DFT results

Calculations on trigonal SrIr<sub>2</sub>P<sub>2</sub> (space group #154) with r²SCAN yield a volume of 18.6 Å³ per atom.

With GGA-PBEsol, we obtain for Ti2Nb3 (space group I4/mmm) a volume of 17.0 Å³ per atom.

Calculations on rhombohedral YSbSe<sub>3</sub> (space group #160) with r²SCAN yield a volume of 28.5 Å³ per atom.

With optB86b-vdW, we obtain for trigonal Al<sub>2</sub>CS (space group #164) a volume of 15.5 Å³ per atom.

Calculations on Bi3TeS2 (space group P-3m1) with r2SCAN+rVV10 yield a volume of 29.8 Å³ per atom.

Calculations on orthorhombic Ti<sub>2</sub>Sn<sub>3</sub>O<sub>10</sub> (space group #65) with r²SCAN yield a volume of 11.4 Å³ per atom.

Calculations on orthorhombic CoNi<sub>2</sub> (space group #71) with r²SCAN yield a volume of 10.6 Å³ per atom.

Calculations on Rb2LiNbSe4 (space group Fddd) with r2SCAN+rVV10 yield a volume of 31.6 Å³ per atom.

Calculations on Bi2FeO6 (space group P321) with r2SCAN+U yield a volume of 12.9 Å³ per atom.

With r2SCAN+rVV10, we obtain for RbZnScTe3 (space group Cmcm) a volume of 31.7 Å³ per atom.

With r2SCAN+rVV10, we obtain for orthorhombic CuZnGaSe<sub>3</sub> (space group #20) a volume of 21.8 Å³ per atom.

With r2SCAN+rVV10, we obtain for cubic Pt (platinum) (space group #225) a volume of 15.1 Å³ per atom. In experiments on it, the volume is 15.08 Å³/atom (diffraction).

Calculations on α-bismuth sesquioxide with r²SCAN yield a volume of 16.7 Å³ per atom. Experiment gives it a volume of 16.47 Å³/atom (diffraction).

Calculations on orthorhombic Ga<sub>2</sub>VO<sub>4</sub> (space group #74) with r2SCANh yield a volume of 10.3 Å³ per atom.

With r²SCAN, we obtain for tetragonal Cd<sub>2</sub>SnGeAs<sub>4</sub> (space group #82) a volume of 26.8 Å³ per atom.

Calculations on monoclinic NaMnCl<sub>4</sub> (space group #15) with r2SCAN+rVV10 yield a volume of 23.4 Å³ per atom.

Calculations on cubic Y<sub>3</sub>GaC (space group #221) with r²SCAN yield a volume of 22.9 Å³ per atom.

Calculations on orthorhombic Cu<sub>3</sub>TaTe<sub>2</sub>S<sub>2</sub> (space group #35) with HSEsol yield a volume of 23.2 Å³ per atom.

With r²SCAN, we obtain for orthorhombic Ca<sub>3</sub>IrN<sub>3</sub> (space group #63) a volume of 15.5 Å³ per atom.

With r²SCAN, we obtain for orthorhombic Pt<sub>3</sub>Ge<sub>2</sub> (space group #63) a volume of 16.2 Å³ per atom. In experiments on Pt3Ge2 (Pnma), the volume is 15.83 Å³/atom (diffraction).

With r2SCANh, we obtain for orthorhombic Pb<sub>5</sub>Zr<sub>2</sub>Ti<sub>3</sub>O<sub>15</sub> (PZT 40/60) (space group #25) a volume of 13.6 Å³ per atom.

Calculations on tetragonal Sr<sub>2</sub>MgWO<sub>6</sub> (strontium magnesium tungstate) (space group #87) with HSE06 yield a volume of 12.3 Å³ per atom.

With r2SCAN+rVV10, we obtain for MgBe2Se3 (space group Cmc21) a volume of 19.7 Å³ per atom.

With r2SCAN+D4, we obtain for orthorhombic SiTe (silicon monotelluride) (space group #36) a volume of 28.9 Å³ per atom.